First-principles data

Formula  Symmetry  System  Method  Remark  Calculated least direct gap [eV]  measured
NaBaP3O9  #19  -  HSEsol  -  7.49  -
FeSi2  Cmce  -  BLYP  -  0.48  smallest direct gap = 0.84 eV (β, 298 K, optical measurements)
scheelite calcium tungsten oxide  -  -  vdW-DF2  -  3.90  -
BiTeCl  P63mc  -  r2SCAN-L  -  1.60  band gap = 0.7 eV (polar hexagonal layered, optical spectroscopy)
Ba3GeS5  Pnma  -  revPBE  -  2.21  band gap = 3.0 eV (orthorhombic, single crystal)
AgPd(IO3)3  #2  on the r2SCAN structure  G0W0 from r2SCAN, plus r2SCAN's shift by spin-orbit coupling  -  3.49  -
K2Sn2S5  #15  -  r2SCAN0  -  3.62  -
tetragonal CsAuCl3 perovskite  I4/mmm  on the r2SCAN+rVV10 structure  G0W0 from HSE06  -  1.46  -
langasite-type STGS  -  -  B3LYP  -  6.04  -
CaI2  P-3m1  on the r2SCAN+rVV10 structure  DD-RSH-CAM with spin-orbit coupling  -  6.09  -
hexagonal YAlO3  P63/mmc  on the r2SCAN structure  G0W0 from HSE06  -  6.95  -
hexagonal InGaO3  #194  on the r2SCAN structure  G0W0 from HSE06  -  4.48  InGaO3 (β-Ga2O3 type, C2/m): band gap = 3.3 eV (approximate)
X2-YSO  -  -  r2SCAN+D4  -  5.51  optical gap = 6.69 eV (8 K)
Bi2MoO6  P21/c  -  revPBE  it relaxed far from the starting structure  3.34  -
barium manganese fluoride  #36  -  r2SCAN0  -  6.46  -
cubic disodium tungstate  -  -  revTPSS  -  5.14  -
buetschliite (K2Ca(CO3)2)  -  -  B3LYP  -  6.37  -
jadarite (NaLiHSiB3O8)  -  -  r2SCAN+D4  -  6.09  -
B1 strontium telluride  -  on the r2SCAN+rVV10 structure  G0W0 from HSE06  -  4.19  smallest direct gap = 3.6 eV (optical spectroscopy)
BaV2O5(SeO3)  #62  -  HSE06+D3  -  3.40  band gap = 2.13 eV (powder, UV-vis diffuse reflectance)
alpha-aluminum oxide  -  on the r2SCAN structure  B3LYP  -  8.60  band gap = 8.7 eV (α, single crystal)
potassium fluoride  #225  on the r2SCAN structure  PBE0  -  9.04  band gap = 10.9 eV (rocksalt, 80 K, direct, Γ15(3/2)-Γ1 interband threshold, optical absorption)
hexagonal La2O2S  P-3m1  on the r2SCAN structure  HSE06 with spin-orbit coupling  -  4.38  -
Si2ON2  Cmc21  -  vdW-DF2  -  4.69  -